* Mg₂SnSiN₄ (space group Pm, monoclinic): r2SCAN meta-GGA volume 12 Å³ per atom
* CaPd₂Si₂ (space group Fmmm, orthorhombic): DFT (PBEsol) volume 17 Å³ per atom
* Zn₂SO (space group Cm, monoclinic): DFT (PBEsol) volume 15 Å³ per atom
* spinel Lu₂MgS₄: DFT (PBEsol) volume 23 Å³ per atom [lab value: volume = 23.44 Å³/atom (diffraction)]
* Fe₄Co (space group C2/m, monoclinic): DFT (PBEsol) volume 11 Å³ per atom
* Fe3Co2Ni (space group Cmmm): MACE-MPA-0 (machine-learned potential) (remark: doubtful: it relaxed to a cell whose proportions differ from the given one's by over 8%) volume 12 Å³ per atom
* Hg2GeSe4 (space group C2): PET-OMAD-S (machine-learned potential) volume 26 Å³ per atom [lab value: Hg2GeSe4 (I-4): volume = 25.93 Å³/atom (diffraction)]
* Sc₂AsP (space group P4/mmm, tetragonal): r2SCAN meta-GGA volume 20 Å³ per atom